Ba₂CuWO₆ (I4/mmm, #139) / r2SCAN shifted to the HSE06 gap / refractive index n (λ → ∞) 2.14 / optical permittivity ε_opt 4.57 / index of refraction at 589 nm 2.20 / Δn(λ → ∞) 0.170 / birefringence Δn at 589 nm 0.214 / Vd 23
Ba₂FeScO₆ (Fm3̄m, #225) / r2SCAN+U shifted to the HSE06 gap / refractive index n (λ → ∞) 2.54 / optical permittivity ε_opt 6.46 / index of refraction at 589 nm 2.96 / E_onset (direct absorption, α = 1/μm) 2.32 eV / calculated absorption onset energy minus bandgap 0.16 eV / E_onset (direct absorption, α = 10/μm) 2.46 eV
CsAg3Cl4 (Cmmm) / r2SCAN+rVV10 shifted to the HSE06 gap / refractive index n (λ → ∞) 1.86 / optical permittivity ε_opt 3.46 / index of refraction at 589 nm 1.91 / Δn(λ → ∞) 0.208 / birefringence Δn at 589 nm 0.245 / E_onset (direct absorption, α = 1/μm) 3.38 eV
GdBiO₄ (C2/c, #15) / r2SCAN shifted to the HSE06 gap / refractive index n (λ → ∞) 2.25 / optical permittivity ε_opt 5.08 / index of refraction at 589 nm 2.42 / Δn(λ → ∞) 0.099 / birefringence Δn at 589 nm 0.105 / E_onset (direct absorption, α = 1/μm) 2.37 eV
Li₅MoBr₈ (Cmmm, #65) / r2SCAN+U shifted to the HSE06 gap / refractive index n (λ → ∞) 1.93 / optical permittivity ε_opt 3.72 / index of refraction at 589 nm 1.99 / Δn(λ → ∞) 0.012 / birefringence Δn at 589 nm 0.015 / Vd 21
O3-type sodium cobalt oxide / r2SCAN+U shifted to the HSE06 gap / refractive index n (λ → ∞) 2.13 / optical permittivity ε_opt 4.53 / index of refraction at 589 nm 2.21 / Δn(λ → ∞) 0.235 / birefringence Δn at 589 nm 0.267 / Vd 19
LiY₅Se₈ (F4̄3m, #216) / r2SCAN+rVV10 shifted to the HSE06 gap / refractive index n (λ → ∞) 2.36 / optical permittivity ε_opt 5.59 / index of refraction at 589 nm 2.52 / Vd 11 / E_onset (direct absorption, α = 1/μm) 3.24 eV / calculated absorption onset energy minus bandgap 0.47 eV
NiSeO2 (C2) / r2SCAN+U+rVV10 shifted to the HSE06 gap / refractive index n (λ → ∞) 2.39 / optical permittivity ε_opt 5.70 / index of refraction at 589 nm 2.73 / Δn(λ → ∞) 0.251 / birefringence Δn at 589 nm 0.447 / E_onset (direct absorption, α = 1/μm) 2.45 eV
AgMgPO4 (I-4) / r2SCAN shifted to the HSE06 gap / refractive index n (λ → ∞) 1.61 / optical permittivity ε_opt 2.58 / index of refraction at 589 nm 1.62 / Δn(λ → ∞) 0.002 / birefringence Δn at 589 nm 0.002 / Vd 59
AgCrF₄ (Cmmm, #65) / r2SCAN+U shifted to the HSE06 gap / refractive index n (λ → ∞) 1.63 / optical permittivity ε_opt 2.65 / index of refraction at 589 nm 1.65 / Δn(λ → ∞) 0.113 / birefringence Δn at 589 nm 0.127 / Vd 33
Ni₅FeO₄(BO₃)₂ (Pmc2₁, #26) / r2SCAN+U shifted to the HSE06 gap / refractive index n (λ → ∞) 2.42 / optical permittivity ε_opt 5.84 / index of refraction at 589 nm 2.27 / Δn(λ → ∞) 0.436 / birefringence Δn at 589 nm 0.742 / E_onset (direct absorption, α = 1/μm) 1.40 eV
CsNa2Hg2F7 (I4/mmm) / r2SCAN shifted to the HSE06 gap / refractive index n (λ → ∞) 1.60 / optical permittivity ε_opt 2.57 / index of refraction at 589 nm 1.63 / Δn(λ → ∞) 0.017 / birefringence Δn at 589 nm 0.021 / Vd 32
CoTeCl (C2/m) / r2SCAN+rVV10 shifted to the HSE06 gap / refractive index n (λ → ∞) 3.12 / optical permittivity ε_opt 9.76 / index of refraction at 589 nm 4.49 / Δn(λ → ∞) 0.608 / birefringence Δn at 589 nm 1.868 / E_onset (direct absorption, α = 1/μm) 1.96 eV
TlCeP2S6 (P21/c) / r2SCAN shifted to the HSE06 gap / refractive index n (λ → ∞) 2.19 / optical permittivity ε_opt 4.78 / index of refraction at 589 nm 2.24 / Δn(λ → ∞) 0.081 / birefringence Δn at 589 nm 0.086 / Vd 30
barium zinc fluoride (I4₁/a, #88) / r2SCAN shifted to the HSE06 gap / refractive index n (λ → ∞) 1.47 / optical permittivity ε_opt 2.18 / index of refraction at 589 nm 1.48 / Δn(λ → ∞) 0.001 / birefringence Δn at 589 nm 0.001 / Vd 89 [expt.: BaZnF4 (Cmc21): refractive index 1.5215 (single crystal, greatest principal value, along c axis (A21am setting))]
scheelite-type NaTcO4 (I41/a) / r2SCAN shifted to the HSE06 gap / refractive index n (λ → ∞) 2.05 / optical permittivity ε_opt 4.22 / index of refraction at 589 nm 2.13 / Δn(λ → ∞) 0.016 / birefringence Δn at 589 nm 0.013 / Vd 19
thallium tantalum selenide (I4̄3m, #217) / r2SCAN shifted to the HSE06 gap+SOC / refractive index n (λ → ∞) 2.80 / optical permittivity ε_opt 7.87 / index of refraction at 589 nm 3.19 / E_onset (direct absorption, α = 1/μm) 2.51 eV / calculated absorption onset energy minus bandgap 0.16 eV / E_onset (direct absorption, α = 10/μm) 2.83 eV
NaVCl₄ (C2/c, #15) / r2SCAN+U+rVV10 shifted to the HSE06 gap / refractive index n (λ → ∞) 1.81 / optical permittivity ε_opt 3.28 / index of refraction at 589 nm 1.87 / Δn(λ → ∞) 0.123 / birefringence Δn at 589 nm 0.160 / E_onset (direct absorption, α = 1/μm) 2.88 eV
orthorhombic yttrium molybdate (Pbcn, #60) / r2SCAN shifted to the HSE06 gap / refractive index n (λ → ∞) 1.76 / optical permittivity ε_opt 3.10 / index of refraction at 589 nm 1.80 / Δn(λ → ∞) 0.006 / birefringence Δn at 589 nm 0.007 / Vd 29 [expt.: Y2Mo3O12 (phase not stated): refractive index 2.031 (at 589 nm)]
ThHfFe₂H₆ (R3̄m, #166) / r2SCAN shifted to the HSE06 gap / refractive index n (λ → ∞) 3.84 / optical permittivity ε_opt 14.7 / index of refraction at 589 nm 4.79 / Δn(λ → ∞) 0.183 / birefringence Δn at 589 nm 0.058 / E_onset (direct absorption, α = 1/μm) 1.42 eV
C22H20Mn2N4O12P2 (P-1) / r2SCAN+rVV10 shifted to the HSE06 gap / refractive index n (λ → ∞) 1.70 / optical permittivity ε_opt 2.89 / index of refraction at 589 nm 1.74 / Δn(λ → ∞) 0.322 / birefringence Δn at 589 nm 0.362 / Vd 25
Swarts reagent (Imm2, #44) / r2SCAN+rVV10 shifted to the HSE06 gap / refractive index n (λ → ∞) 1.69 / optical permittivity ε_opt 2.84 / index of refraction at 589 nm 1.71 / Δn(λ → ∞) 0.108 / birefringence Δn at 589 nm 0.118 / Vd 40 [expt.: SbF3 (Ama2): refractive index 1.615 (powder, at 589 nm, middle principal value, grain immersion in white light)]
disodium hexahydroxoplatinate (P3̄, #147) / r2SCAN+rVV10 shifted to the HSE06 gap / refractive index n (λ → ∞) 1.76 / optical permittivity ε_opt 3.11 / index of refraction at 589 nm 1.79 / Δn(λ → ∞) 0.043 / birefringence Δn at 589 nm 0.045 / Vd 35
K₃PtF₇ (P4/mbm, #127) / r2SCAN shifted to the HSE06 gap / refractive index n (λ → ∞) 1.53 / optical permittivity ε_opt 2.34 / index of refraction at 589 nm 1.54 / Δn(λ → ∞) 0.016 / birefringence Δn at 589 nm 0.016 / Vd 54
NaCuCdF₆ (P3̄1c, #163) / r2SCAN shifted to the HSE06 gap / refractive index n (λ → ∞) 1.57 / optical permittivity ε_opt 2.47 / index of refraction at 589 nm 1.61 / Δn(λ → ∞) 0.050 / birefringence Δn at 589 nm 0.058 / Vd 22
NaTlBeCl4 (P21/m) / r2SCAN+rVV10 shifted to the HSE06 gap / refractive index n (λ → ∞) 1.80 / optical permittivity ε_opt 3.24 / index of refraction at 589 nm 1.83 / Δn(λ → ∞) 0.046 / birefringence Δn at 589 nm 0.051 / Vd 35
Sc(SeH)Se (Pmn2₁, #31) / r2SCAN+rVV10 shifted to the HSE06 gap / refractive index n (λ → ∞) 2.53 / optical permittivity ε_opt 6.38 / index of refraction at 589 nm 2.83 / Δn(λ → ∞) 0.290 / birefringence Δn at 589 nm 0.564 / E_onset (direct absorption, α = 1/μm) 2.37 eV
LiNd₆O₄(BO₃)₃F₂ (C2/c, #15) / r2SCAN shifted to the HSE06 gap / refractive index n (λ → ∞) 1.82 / optical permittivity ε_opt 3.31 / index of refraction at 589 nm 1.84 / Δn(λ → ∞) 0.028 / birefringence Δn at 589 nm 0.029 / Vd 52
MgHfCl₆ (P3̄1c, #163) / r2SCAN+rVV10 shifted to the HSE06 gap / refractive index n (λ → ∞) 1.82 / optical permittivity ε_opt 3.30 / index of refraction at 589 nm 1.85 / Δn(λ → ∞) 0.020 / birefringence Δn at 589 nm 0.021 / Vd 33
TlCrHfSe4 (P2/m) / r2SCAN+rVV10 shifted to the HSE06 gap / refractive index n (λ → ∞) 3.01 / optical permittivity ε_opt 9.07 / index of refraction at 589 nm 3.42 / Δn(λ → ∞) 0.258 / birefringence Δn at 589 nm 0.357 / E_onset (direct absorption, α = 1/μm) 1.39 eV
C9H13NO3 (P21) / r2SCAN+rVV10 shifted to the HSE06 gap / refractive index n (λ → ∞) 1.70 / optical permittivity ε_opt 2.90 / index of refraction at 589 nm 1.74 / Δn(λ → ∞) 0.211 / birefringence Δn at 589 nm 0.244 / Vd 25
LuSnSbO₆ (P312, #149) / r2SCAN shifted to the HSE06 gap / refractive index n (λ → ∞) 1.89 / optical permittivity ε_opt 3.58 / index of refraction at 589 nm 1.92 / Δn(λ → ∞) 0.057 / birefringence Δn at 589 nm 0.058 / Vd 46